Simulation summary

HfTe2, sheet
functional: rVV10
work function: 4.83 eV

CoMoNi (space group P3m1)
functional: r²SCAN
remark: doubtful
volume: 12.6 Å³ per atom

ordered Li<sub>9</sub>Sn<sub>2.5</sub>Si<sub>1.5</sub> (space group P3m1)
functional: GGA-PBE
density of states within about 0.4 eV of the Fermi level: 0.221 states/eV per atom

InAlAsSb (space group R3m), -1.5% uniaxial strain along [0001]
functional: GGA-PBE
lowest optical phonon at the zone centre (negative if imaginary): 43.93 cm⁻¹

ordered Ga<sub>0.5</sub>Al<sub>0.5</sub>N (space group P3m1), ε<sub>biax</sub> = +1% in the (11-20) plane
functional: HSE06@PBE
calculated band gap: 4.01 eV

Cu<sub>2</sub>F<sub>3</sub> (space group R-3c)
functional: GGA-PBEsol
density of states within about 0.2 eV of the Fermi level: 0.840 states/eV per atom
spin polarisation near the Fermi level: -99.06 %
largest spin moment on one atom: 0.411 μB

CoFe<sub>2</sub>Pt (space group P-6m2)
functional: EAM (force field)
elastic constant C44: 49.21 GPa
Poisson's ratio (Hill average): 0.398
longitudinal speed of sound in a polycrystal: 4.250 km/s
transverse speed of sound in a polycrystal: 1.750 km/s
elastic Debye temperature: 258.6 K

AgF (space group Pm-3m), -1% biaxial strain in the (001) plane
functional: PET-OMat-S (machine-learned potential)
remark: without LO-TO splitting
highest zone-center phonon: 135 cm⁻¹
measured: unstrained AgF (Fm-3m): zone-centre TO phonon = 176 cm⁻¹ (low temperature)

AgF<sub>2</sub>HLi<sub>2</sub> (space group P-3m1)
functional: GGA-PBEsol
remark: doubtful
density of states within about 0.2 eV of the Fermi level: 0.083 states/eV per atom

CSiV<sub>2</sub> (space group R-3m), lattice parameters set to Nb<sub>2</sub>CSi values
functional: GGA-PBEsol
remark: without LO-TO splitting
highest zone-center phonon: 623 cm⁻¹

I<sub>6</sub>Li<sub>2</sub>Pd (space group I4/mmm)
functional: GGA-PBEsol
density of states within about 0.2 eV of the Fermi level: 0.152 states/eV per atom

ordered In<sub>0.5</sub>Ga<sub>0.5</sub>Sb (space group P3m1), uniaxially strained by -1% along [11-20]
functional: PBE+D3
remark: without LO-TO splitting
highest zone-center phonon: 220 cm⁻¹

Si<sub>8</sub>TaW<sub>2</sub>Zr (space group C222)
functional: PET-OMat-S (machine-learned potential)
remark: without LO-TO splitting
highest zone-center phonon: 445 cm⁻¹

wurtzite Si<sub>0.5</sub>Ge<sub>0.5</sub>, ε<sub>biax</sub> = +4.5% in the (0001) plane
functional: PBE0
calculated smallest direct gap: 0.956 eV

ordered GeS<sub>0.25</sub>Se<sub>0.75</sub> (space group Pm)
functional: vdW-DF-C09
electron effective mass: 0.20 electron masses

BiLaNi<sub>2</sub>Si (space group I4mm)
functional: PET-OMat-S (machine-learned potential)
lowest optical phonon at the zone centre (negative if imaginary): -35.42 cm⁻¹

HfO<sub>8</sub>Ti<sub>2</sub>Zr (space group Amm2)
functional: GGA-PBEsol
remark: doubtful
hole mass (harmonic mean over directions): 1.147 m_e

barium cuprate (space group Pmma)
functional: LDA+U
magnetic moment: 0.24 μB per atom

NbO<sub>6</sub>Pb<sub>2</sub>Zr (space group P4/mmm)
functional: GGA-PBE
volume: 14.3 Å³ per atom

GeSiW (space group Cmcm), ε<sub>biax</sub> = +2% in the (010) plane
functional: GGA-PBEsol
energy relative to the unstrained cell: 16.32 meV/atom
mean in-plane stress, positive in tension: 8.967 GPa

C<sub>6</sub>Si<sub>5</sub>Sn (space group P3m1), uniaxially strained by +3% along [0001]
functional: GGA-PBEsol
energy relative to the unstrained cell: 14.58 meV/atom
uniaxial stress, positive in tension: 13.69 GPa

Mn2IrCoGe2 (space group P-6m2)
functional: r²SCAN
remark: doubtful
volume: 13.9 Å³ per atom

zirconium germanate (space group P-4m2)
functional: GGA-PBEsol
volume: 10.5 Å³ per atom
measured: ZrGeO4 (I41/a): volume = 10.41 Å³/atom (diffraction)

ordered Zr<sub>0.25</sub>Ti<sub>0.75</sub>O<sub>2</sub> (space group P-4m2)
functional: revPBE
calculated band gap: 2.12 eV

Co<sub>2</sub>NiSi<sub>3</sub>Ti<sub>3</sub> (space group Amm2), ε<sub>biax</sub> = +0.75% in the (001) plane
functional: GGA-PBE
lattice constant a: 3.731 Å
lattice constant b: 10.52 Å
lattice constant c: 6.040 Å
density: 5.665 g/cm³
mean distance to the nearest neighbour: 2.416 Å
shortest distance from Ti to its first shell of neighbours: 2.575 Å

ordered Sc<sub>0.5</sub>Al<sub>0.5</sub>N (space group P3m1)
functional: PET-OMAD-S+D3(BJ) (machine-learned potential)
volume: 12.0 Å³ per atom

Be3CdO4 (space group Pm)
functional: GW (G0W0 from PBE)
calculated band gap: 3.43 eV

ordered Sn<sub>0.1</sub>Si<sub>0.4</sub>Ge<sub>0.5</sub> (space group Cm)
functional: GGA-PBE
hole mass (harmonic mean over directions): 0.121 m_e

C<sub>2</sub>CrMo (space group P4/mmm)
functional: GGA-PBEsol
magnetic moment: 0.42 μB per atom

sodium hydrogen selenate (space group P2<sub>1</sub>/c)
functional: r²SCAN
density: 3.096 g/cm³
mean distance to the nearest neighbour: 1.555 Å
lattice constant a: 5.257 Å
lattice constant b: 7.899 Å
lattice constant c: 9.277 Å
β of the conventional cell: 111.6 °
measured: a = 5.295, b = 7.873 Å (diffraction structure determination, on the paper's own axes)

ordered Ge<sub>0.25</sub>Si<sub>0.75</sub> (space group R3m), (0001) in-plane biaxial strain of +3%, no out-of-plane cell relaxation
functional: GW (G0W0 from PBE)
calculated band gap: 0.97 eV

AlGa<sub>5</sub>P<sub>6</sub> (space group C222), ε<sub>biax</sub> = -1.2% in the (001) plane
functional: r²SCAN
electron effective mass: 0.33 electron masses